Calculated properties

| formula | space group | system | functional | remark | result | experimental value |
|---|---|---|---|---|---|---|
| tetragonal WHfGa$_2$Sr$_4$O$_{12}$ | #83 | - | r²SCAN | - | energy of formation -3.0 eV/atom | - |
| (21-37) rhombohedral Ru$_2$Mo$_2$Ti$_3$ surface | #166 | - | r²SCAN | - | surface energy 2.9 J/m2 | - |
| hexagonal Hf$_2$BaN$_3$ | #194 | - | r²SCAN | - | density 10.52 g/cm³; energy above competing phases 117 meV/atom; cohesive energy 6.43 eV/atom; states at Fermi level 0.19 per eV per atom | - |
| monoclinic NaSbTe$_2$ | #15 | - | r2SCAN+rVV10 | - | volume 32 Å³/atom | - |
| monoclinic V$_2$Sc$_2$C$_3$ | #12 | - | r²SCAN | - | energy of formation -0.6 eV/atom | - |
| (011) orthorhombic Sr$_3$O$_2$Te surface | #71 | - | RPBE | - | adsorption energy of H by RPBE 0.40 eV | - |
| monoclinic Pt$_3$Ni$_4$Co$_2$ | #12 | - | r²SCAN | - | largest atomic moment 2.10 μB; magnetisation 0.88 T; size of the spin polarisation at Fermi level 65 %; lead of parallel spins over the best other order 41 meV per magnetic atom | - |
| tetragonal Cu$_2$NaSbS$_4$ | #82 | - | HSE06+D3 | - | energy of formation -0.4 eV/atom | - |
| monoclinic ZnBi$_4$SrO$_{12}$ | #11 | - | r2SCAN+rVV10 | - | computed band gap 1.3 eV | - |
| monoclinic MnKS$_2$ | #15 | start: r²SCAN | spin-polarised G0W0 from r2SCAN (with r2SCAN+U's spin-orbit coupling added) | - | band gap by G0W0 from r2SCAN with spin-orbit coupling 1.81 eV; splitting of the conduction edge between the spins by G0W0 from r2SCAN with spin-orbit coupling 0.00 eV; margin from the conduction edge up to the lowest empty d level by G0W0 from r2SCAN with spin-orbit coupling 0.00 eV | - |
| orthorhombic BiY$_3$O$_7$ | #63 | neutral O-site vacancy (V$_\text{O}$), O-rich limit | HSE | - | defect formation energy 1.7 eV | - |
| rhombohedral Cd$_4$Ca$_7$Sb$_4$Te$_5$ | #166 | - | DD-RSH-CAM with spin-orbit coupling | - | computed band gap 1.4 eV | - |
| SmRh2Ge2 | P4/nmm | (112) surface | r²SCAN | on (112), nearest to Ge and Rh | energy of CO2's fragments side by side in r2SCAN -0.93 eV | - |
| monoclinic W$_2$Mg$_3$TeO$_{12}$ | #13 | neutral O-site vacancy (V$_\text{O}$) | HSE | - | change of the net moment by a vacancy 0.00 μB | - |
| Ca2CdS3 | P-3m1 | - | r2SCAN+rVV10 | - | density 3.66 g/cm³; energy above competing phases 29 meV/atom; cohesive energy 4.38 eV/atom | - |
| rhombohedral Hg$_2$K$_4$PoSe | #166 | - | r2SCAN+rVV10 | - | energy of formation -0.9 eV/atom | - |
| BaSi2O5 | Pnma | - | HSE | - | computed least direct gap 6.83 eV | - |
| RaCu2GeSe2S2 | P3121 | elements: metals | r²SCAN | another defect is cheaper | energy of the cheapest swap of two unlike atoms 2.15 eV | - |
| trigonal Na$_3$SeS$_2$ | #150 | - | r2SCAN+rVV10 | - | density 2.56 g/cm³; energy above competing phases 18 meV/atom; cohesive energy 3.03 eV/atom | - |
| rhombohedral La$_2$ON | #166 | - | r²SCAN | - | density 7.19 g/cm³; energy above competing phases -12 meV/atom; cohesive energy 6.25 eV/atom; states at Fermi level 0.30 per eV per atom | - |
| (11-20) hexagonal MoScBaKO$_6$ surface | #186 | - | r²SCAN | - | surface energy 0.6 J/m2 | - |
| (110) cubic PtGeSe surface | #198 | - | r²SCAN | - | surface energy 1.2 J/m2 | - |
| monoclinic InTe | #12 | - | HSE06+D3 | - | computed band gap 1.3 eV | InTe (I4/mcm): band gap 0.22 eV (polycrystal, optical absorption) |
| tetragonal Hf$_3$Sc$_2$C$_2$N$_3$ | #139 | - | r²SCAN | - | bulk modulus 239 GPa | - |
| Gd3GaO | Pm-3m | - | r²SCAN | - | energy of formation -1.5 eV/atom | - |
| (0001) rhombohedral Ni$_6$Co$_{14}$Fe$_3$B$_6$ surface | #166 | - | RPBE | - | adsorption energy of H by RPBE -0.55 eV; adsorption energy of OH by RPBE -0.14 eV; adsorption energy of H less that of OH by RPBE -0.41 eV | - |
| rhombohedral TlSbO$_3$ | #148 | - | rev-vdW-DF2 | - | net moment 0.0 μB/atom | - |
| cubic GaB$_{31}$N$_{32}$ | #215 | - | r²SCAN | - | energy of formation -1.2 eV/atom | - |
| hexagonal SnNi$_2$ | #194 | - | r²SCAN | - | energy of formation -0.1 eV/atom | - |
| hexagonal Bi$_3$Sr$_5$ | #193 | - | r²SCAN | - | energy of formation -1.1 eV/atom | - |
| (101) monoclinic Al$_3$SbP$_2$ surface | #9 | - | r2SCAN+rVV10 | - | surface energy 1.0 J/m2 | - |
| triclinic Ti$_4$Sb$_2$Se$_3$S$_8$ | #2 | - | r2SCAN+rVV10 | - | volume 24 Å³/atom | - |